Compound; Space group; System; Functional; Remark; Result; measured
rocksalt chromium nitride; -; -; PET-OMat-S (machine-learned potential); not the ground state; "G_VRH 136.0 GPa; aggregate Young's modulus Y (VRH) 332.9 GPa; C11 453.0 GPa; C12 74.49 GPa; C44 108.8 GPa; Hill-averaged Poisson ratio 0.224"; "Young's modulus = 400 GPa (298 K); CrN (Fm-3m): C11 = 540 GPa (film, X-ray diffraction strain analysis of a polycrystalline coating), Poisson's ratio = 0.22 (film)"
Cd6S3SeTe2; P3m1; -; DFT (PBEsol); doubtful; "G_VRH 12.13 GPa; aggregate Young's modulus Y (VRH) 33.73 GPa; C11 65.82 GPa; C12 47.62 GPa; C13 37.49 GPa; C33 81.68 GPa"; -
hafnium titanium nitride (Hf3Ti5N8); #10; under biaxial strain of +1% in the (001) plane; r2SCAN+rVV10; -; electronic density of states near the Fermi level (within about 0.4 eV) 0.393 states/eV per atom; -
Co2Ir2GeSi3; Pm; -; DFT (PBEsol); -; E_form -0.60 eV per atom; -
YScNb2O8; P2; -1.5% biaxial strain in the (001) plane; DFT (PBEsol); -; CBM effective mass 1.92 m0; -
MgZnSSe; #156; under biaxial strain of +1.2% in the (0001) plane; GLLB-SC; -; direction-averaged hole mass mh (harmonic mean) 0.408 m0; -
SnSi4Ge5; #119; under biaxial strain of -3.6% in the (001) plane; DFT-LDA; -; V/N 20.8 A^3/atom; -
silver titanium chromium oxide (Ag2Ti8CrO19); #12; -; DFT (r2SCAN); -; net magnetization 0.07 μ_B/atom; -